- monoclinic Ge3Hf3N8 (space group Pm, no. 6): r2SCAN theoretical band gap 1.61 eV
- GaB5N3Sb3 (space group P-6m2): rev-vdW-DF2 volumetric mass density 4.720 g/cm^3, nearest-neighbor distance averaged over all atoms 1.986 angstrom, lattice parameter a 3.345 angstrom, mean distance d_avg of the 3 nearest atoms from the Sb site 2.038 angstrom
- PtS2, atomically thin sheet: PBEsol electron affinity (EA) 4.59 eV
- monoclinic MnFe3 (space group C2/m, no. 12): PBE (remark: doubtful) lattice parameter a 8.294 angstrom, lattice constant b 2.475 angstrom, c 4.356 angstrom, volumetric mass density 8.377 g/cm^3, nearest-neighbor distance averaged over all atoms 2.475 angstrom, conventional-cell β 99.49 °
- monoclinic Cs5RbBr6 (space group P2/m, no. 10), under uniaxial strain of -2.4% in the [100] direction: PW91 theoretical band gap 4.37 eV
- MoSe2, atomically thin sheet: RPBE electron affinity (EA) 3.89 eV
- InScSTe2, atomically thin sheet, +2% in-plane biaxial strain: PBEsol nearest-neighbor distance averaged over all atoms 2.759 angstrom, out-of-plane distance between the outermost atoms 6.375 angstrom, minimum first-shell distance around Te 2.824 angstrom, maximum first-shell Te–neighbour separation r_max 3.114 angstrom
- tetragonal Ca2ZrSnO6 (space group I4/m, no. 87): SevenNet-0 (machine-learned potential) volume per atom 13.3 A^3/atom
- theta-Al2O3: PBE volume per atom 9.6 A^3/atom; vs experiment: volume 9.37 Å³/atom (diffraction)
- tetragonal KBiHf2O6 (space group I-42m, no. 121): PBEsol volumetric mass density 8.760 g/cm^3, nearest-neighbor distance averaged over all atoms 2.172 angstrom, lattice parameter a 5.660 angstrom, c 8.295 angstrom, mean distance d_avg of the 8 nearest atoms from the K site 2.787 angstrom
- monoclinic AgCu2Ge (space group Pm, no. 6), cell parameters taken from AgCu2Sn: r2SCAN nearest-neighbor distance averaged over all atoms 2.618 angstrom, mean distance d_avg of the 12 nearest atoms from the Ge site 2.833 angstrom
- rhombohedral ordered Al1.5Ga0.5S3 (space group R3, no. 146): HSE06@PBE theoretical smallest valence-to-conduction band gap at the same k-point 3.027 eV